| Compound | Space group | Method | Calculated E_gap [eV] | experimental value |
|---|---|---|---|---|
| Nowotny–Juza lithium zinc nitride | - | LDA | 0.96 | band gap = 1.98 eV (photoacoustic spectroscopy) |
| TaW2CN2 | Amm2 | r2SCAN | 0.00 | - |